DFT results

At the DFT-HSE06 level, a neutral Co monovacancy (V_Co) (site 1 of 3) in Co7Pd [P-6m2] (Co-rich case, periodic cell with 24 atoms) (remark: doubtful: it includes the strain energy of another functional's geometry) shows a defect formation enthalpy ΔHf of 0.44 eV.
At the HSE12 level, SnGeTe3 [Ima2] shows a calculated band gap of 0.00 eV.
At the DFT-HSE06 level, a substitutional C impurity at the O site (C_O) in modified-fluorite RuO2 (on 1 of 16 sublattice sites) (remark: doubtful: the cell isn't fully relaxed) shows a DOS near EF (about ±0.4 eV) of 0.288 states/eV per atom.
According to DFT-PBEsol, Zn substituting for Cu (site 2 of 3) in Ag3Cu3P2S8 [P1] (1 in 6) has a calculated largest energy gap near the Fermi level of 0.477 eV and a calculated energy separation between the highest filled and lowest empty states of 0.000 eV. In the lab, undoped Ag1.5Cu1.5PS4 (alloy, Pmn21) shows a band gap of 2.37 eV (diffuse reflectance).
According to DFT-PBEsol, a (010)-oriented CaMg3Zn surface [P2_1/m] (8.5-Å-thick slab) (remark: doubtful) has a DOS near EF (about ±0.2 eV) of 0.497 states/eV per atom.
At the DFT-PBEsol level, Mg3Zn5S3O2SeTe2 [Pmm2] shows a volume of 20.3 Å^3/atom.
According to DFT-PBEsol, a (110)-oriented Ti2Nb2In surface [C2/m] (12.7-Å-thick slab) has a DOS near EF (about ±0.2 eV) of 1.287 states/eV per atom.
At the rMS-RPBEl level, SrCaAuN [Cmcm] (remark: doubtful: it includes the strain energy of another functional's geometry) shows a formation energy from the elements of -0.61 eV atom⁻¹.
At the HSE12 level, a (001)-oriented AuAsTe surface [C2/m] (6.6-Å-thick slab) shows a calculated band gap of 0.92 eV.
At the r²SCAN+rVV10 level, a (10-10)-oriented MgCuP surface [P-62m] (10.9-Å-thick slab) shows a surface energy γ of 1.30 J/m2.
At the HISS level, neutral interstitial Ni (Ni_i) in TiMoNi4Si9 [Cm] (cell size N_atoms = 45) shows a DOS near EF (about ±0.4 eV) of 0.256 states/eV per atom.
According to DFT (LDA), a (11-20)-oriented HgSnSe surface [P3m1] (4.1-Å-thick slab) has an electron affinity χ of 3.96 eV.
At the N12 level, RhAu8 [I4/mmm] (remark: doubtful: it includes the strain energy of another functional's geometry) shows a formation energy from the elements of 0.05 eV atom⁻¹.
At the DFT-r2SCAN level, a neutral I monovacancy (V_I) in Cu2HgI4 [P-42m] (cell size N_atoms = 28) shows a mean outward NN displacement Δr around the defect of -0.695 angstrom and a max. displacement of host atoms of 2.778 angstrom.
According to AM05, a (10-11)-oriented Cu3Al2 surface [R-3m] (7.0-Å-thick slab) has a work function φ of 4.06 eV.
According to DFT-PBEsol, neutral B at an interstitial site (B_i) in Ti5Mo3 [Pmm2] (cell size N_atoms = 32) has a DOS near EF (about ±0.4 eV) of 1.299 states/eV per atom.